[DFT (r2SCAN)] Mg2Bi2O7 (C2/m), fixed Mg2V2O7 cell (remark: without LO-TO splitting): highest-frequency Γ mode without LO–TO splitting = 1014 1/cm
[DFT (r2SCAN)] NiRhF6 (R-3), +2.4% biaxial strain in the (0001) plane (remark: without LO-TO splitting): highest-frequency Γ mode without LO–TO splitting = 567 1/cm
[DFT (r2SCAN)] BaAg2Sn2 (I4/mmm), ε_biax = +1.5% in the (100) plane (remark: without LO-TO splitting): highest-frequency Γ mode without LO–TO splitting = 140 1/cm
[rVV10] SrCa2SiCl2 (Immm), fixed SrPb2SiCl2 cell (remark: without LO-TO splitting): highest-frequency Γ mode without LO–TO splitting = 277 1/cm
[EAM (force field)] NiPt (R-3m), ε_biax = +0.75% in the (10-10) plane (remark: without LO-TO splitting): highest-frequency Γ mode without LO–TO splitting = 250 1/cm
[DFT-LDA] beta-ZnMoO4, uniaxial [001] strain of +3% (remark: without LO-TO splitting): highest-frequency Γ mode without LO–TO splitting = 880 1/cm; vs measured: unstrained ZnMoO4 (P2/c): highest zone-centre phonon 878 cm⁻¹ (powder, FT-Raman)
[DFT (PBEsol)] HfCuSn (P-6m2) (remark: without LO-TO splitting): highest-frequency Γ mode without LO–TO splitting = 222 1/cm
[DFT (PBEsol)] CsHO (Cmc2_1), ε_biax = +3% in the (001) plane (remark: without LO-TO splitting): highest-frequency Γ mode without LO–TO splitting = 3344 1/cm
[PET-OMat-S (machine-learned potential)] TlSrSCl (R3m) (remark: without LO-TO splitting): highest-frequency Γ mode without LO–TO splitting = 217 1/cm
[PET-OMAD-S (machine-learned potential)] GaAlP2 (Pmm2) (remark: without LO-TO splitting): highest-frequency Γ mode without LO–TO splitting = 442 1/cm
[DFT (PBEsol)] Zn2SeTe (R3m) (remark: without LO-TO splitting): highest-frequency Γ mode without LO–TO splitting = 214 1/cm
[DFT (PBEsol)] KSrMgIn (F-43m) (remark: without LO-TO splitting): highest-frequency Γ mode without LO–TO splitting = 150 1/cm